Computed values

Q: What does vdW-DF-cx give for rock salt rubidium bromide (Fm-3m)?
A: The compression modulus is 13 GPa.
When it is measured, the bulk modulus is 13.7 GPa (295 K, average of room-temperature measurements in Landolt-Börnstein).

Task: estimate the HSE06, corrected for spin-orbit coupling result for yellow-phase caesium lead iodide.
Answer: calculated bandgap 2.55 eV

Q: What does vdW-DF-cx, Reuss's bound, as under hydrostatic pressure give for barium manganese tetrafluoride (BaMnF4) (Cmc21)?
A: The compression modulus is 50 GPa.

Q: What does r2SCAN+D4 give for sulvanite Cu3VS4 (remark: the highest polar mode's)?
A: The long-wavelength transverse optical (TO) phonon frequency is 452 cm-1.